Computed values

When boron phosphate [Pc] is calculated with r2SCAN0, the net magnetic moment μ is 0.00 μB/atom.
When CoPd7Ga4 [Pm] is calculated with r2SCAN meta-GGA, the formation energy is -0.55 eV atom⁻¹.
We ran PBEsol, harmonic on ThC [P-3m1] and found that its softest optical mode frequency at q = 0 in GGA-PBEsol (negative if unstable) is 49 cm-1, its highest Γ-point phonon frequency without LO-TO splitting (PBEsol) is 494 cm-1, its PBEsol frequency of the softest cell-doubling mode (negative values denote imaginary modes) is 23 cm-1, its PBEsol frequency of the most unstable phonon mode (negative, or 0 if no mode is unstable) is 0 cm-1, its upper edge of the PBEsol phonon spectrum is 505 cm-1 and its average phonon frequency (PBEsol) is 213 cm-1.
When Nb2SiO5 [P-1] is calculated with r2SCAN meta-GGA, the calculated min. direct gap is 0.29 eV.
When Li2CrVO4 [I-4m2] is calculated with r2SCAN+U (remark: the magnetic order is undecided), the net magnetic moment μ is 0.00 μB/atom.
When ZrTaV2Se6 [P3] is calculated with r2SCAN+rVV10, the formation energy is -1.16 eV atom⁻¹.
We ran r2SCAN+rVV10 on La4CuP4O [Cm] and found that its volume per atom is 23.2 A^3/atom.
We ran r2SCAN+U on Cu2ThO4 [I4_1/a] and found that its largest atomic magnetic moment is 0.65 Bohr magnetons, its magnetisation μ_0M is 0.00 T and its energy of the lowest non-ferromagnetic order relative to the ferromagnetic state is -8.3 meV per magnetic atom.
We ran r2SCAN meta-GGA on AlV2O4 [Fd-3m] and found that its ρ is 4.57 g/cm^3, its energy relative to competing phases is -53 meV atom⁻¹, its atomisation energy per atom is 6.30 eV atom⁻¹ and its density of states at the Fermi level is 0.16 per eV per atom.
We ran HSEsol on CsKLiSb [P-3m1] and found that its volume per atom is 37.5 A^3/atom.
When Mg2Co6C [Fm-3m] is calculated with DFT (PBEsol), the bulk modulus B is 192 GPa.
When Ba5CAs2 [P-3] is calculated with r2SCAN meta-GGA, the ρ is 3.68 g/cm^3, the energy relative to competing phases is 42 meV atom⁻¹, the atomisation energy per atom is 3.77 eV atom⁻¹ and the density of states at the Fermi level is 0.13 per eV per atom.
We ran r2SCAN meta-GGA on Nb4Ni5Si3 [P21/m] and found that its largest atomic magnetic moment is 0.50 Bohr magnetons, its magnetisation μ_0M is 0.24 T, its absolute value of the spin polarization at E_F is 31 % and its energy of the lowest non-ferromagnetic order relative to the ferromagnetic state is 8.2 meV per magnetic atom.
When Hg2OS [P1] is calculated with r2SCAN+rVV10, the ρ is 8.98 g/cm^3, the energy relative to competing phases is 10 meV atom⁻¹, the atomisation energy per atom is 2.41 eV atom⁻¹ and the density of states at the Fermi level is 0.06 per eV per atom.
When Cu3Sn2O5 [C2/m] is calculated with r2SCAN+rVV10, the ρ is 7.18 g/cm^3, the energy relative to competing phases is 150 meV atom⁻¹, the atomisation energy per atom is 4.54 eV atom⁻¹ and the density of states at the Fermi level is 0.15 per eV per atom.
We ran r2SCAN meta-GGA on Nb3In [P2/m] and found that its volume per atom is 18.9 A^3/atom. Measurements on Nb3In (Pm-3n) find a volume of 18.64 Å³/atom (diffraction).